Q: What does r2SCAN give for orthorhombic BaFe$_{2}$O$_{2}$S$_{2}$ [Fmmm]?
A: The atomic volume is 21.6 Å³/atom.

Task: estimate the r2SCAN+rVV10 result for O'3-NaNiO2 [C2/m].
Answer: atomic volume 9.7 Å³/atom
Experimentally, it has a volume of 9.98 Å³/atom (diffraction).

Q: What does r2SCAN give for alpha-Cs$_{3}$Sb$_{2}$Cl$_{9}$ [P$\bar{3}$m1]?
A: The atomic volume is 33.8 Å³/atom.
In the lab, Cs3Sb2Cl9 (P321) shows a volume of 33.68 Å³/atom (diffraction).

Q: What does r2SCAN+U give for LiCo2(PO4)2 [C2]?
A: The magnetic moment per atom is 0.00 μB/atom.

Task: estimate the r2SCAN result for rhombohedral Mg$_{3}$V$_{2}$O$_{8}$ [R$\bar{3}$m].
Answer: crystallographic density D$_{x}$ 3.53 g/cm3, formation energy with respect to competing phases 19 meV atom⁻¹ and cohesive energy per atom 5.68 eV/atom
In experiments on Mg3V2O8 (orthorhombic, Cmce), the density is 3.473 g/cm³ (calculated from X-ray cell).

Task: estimate the r2SCAN result for K2Fe3S4 [Ibam].
Answer: atomic volume 21.4 Å³/atom

Task: estimate the r2SCAN+U+rVV10 result for ilmenite-type MnTiO$_{3}$.
Answer: magnetic moment per atom 0.00 μB/atom

Task: estimate the HSE06 result for orthorhombic HBO$_{2}$ [Pna2$_{1}$].
Answer: calculated smallest direct band-gap energy E$_{g}$,dir 8.94 eV